{"compound": "double perovskite Ba2NiMoO6", "space_group": "Fm-3m", "lab value": "ordered moment = 2.04 μB (for Ni, by neutron diffraction, on a powder)", "method": "vdW-DF-cx", "remark": "not the ground state", "maximum site-projected spin moment [μB]": 1.551}
{"compound": "monoclinic nickel tungstate", "space_group": "#13", "system": "ferromagnetic order", "lab value": "NiWO4 (P2/c): ordered moment = 2.25 μB (single crystal, for Ni, single-crystal neutron diffraction)", "method": "B3LYP", "maximum site-projected spin moment [μB]": 1.693}
{"compound": "monoclinic CsF12Gd3K2", "space_group": "#8", "method": "PBE+U", "maximum site-projected spin moment [μB]": 6.840}
{"compound": "trigonal Cr6Li2NaO12", "space_group": "#147", "method": "DFT (r2SCAN)", "maximum site-projected spin moment [μB]": 2.590}
{"compound": "Ni-diopside (CaNiO6Si2)", "system": "+2% uniaxial strain parallel to [001]", "method": "hybrid DFT (HSE06)", "maximum site-projected spin moment [μB]": 1.757}
{"compound": "rhombohedral AgCrSeTe", "space_group": "#160", "system": "+3% biaxial strain parallel to (0001)", "method": "DFT-PBEsol", "maximum site-projected spin moment [μB]": 3.002, "E_strain [meV per atom]": 10.68, "average of the two in-plane principal stresses (tension taken as positive) [GPa]": 2.530}
{"compound": "DyBi2O4I", "space_group": "P4/mmm", "method": "rSCAN", "maximum site-projected spin moment [μB]": 4.850}
{"compound": "tetragonal Li2O7V2Zn", "space_group": "#113", "method": "DFT (r2SCAN)", "maximum site-projected spin moment [μB]": 0.000}
{"compound": "MoVS3Te", "space_group": "P3m1", "method": "DFT (LDA)", "maximum site-projected spin moment [μB]": 0.001}
{"compound": "monoclinic FeNiP2S6", "space_group": "#5", "method": "hybrid DFT (HSE06)", "maximum site-projected spin moment [μB]": 3.515}
{"compound": "CoTeO3F", "space_group": "P21/c", "method": "DFT (r2SCAN)", "maximum site-projected spin moment [μB]": 3.050}
{"compound": "orthorhombic O4TaTi", "space_group": "#30", "method": "hybrid DFT (HSE06)", "maximum site-projected spin moment [μB]": 0.666}
{"compound": "Co3Fe2VO8", "space_group": "R-3m", "method": "PBE+U", "maximum site-projected spin moment [μB]": 4.170}
{"compound": "orthorhombic manganese selenate", "space_group": "#63", "system": "ferromagnetic order", "lab value": "MnSeO4 (α, NiSO4 type, Cmcm): ordered moment = 4.76 μB (for Mn, 5 K, neutron diffraction)", "method": "LDA+U", "maximum site-projected spin moment [μB]": 4.601}
{"compound": "NaCrSiO4", "space_group": "P213", "method": "PBE+U", "maximum site-projected spin moment [μB]": 2.860}
{"compound": "trigonal CoCuF6Fe", "space_group": "#150", "method": "DFT (r2SCAN)", "maximum site-projected spin moment [μB]": 3.840}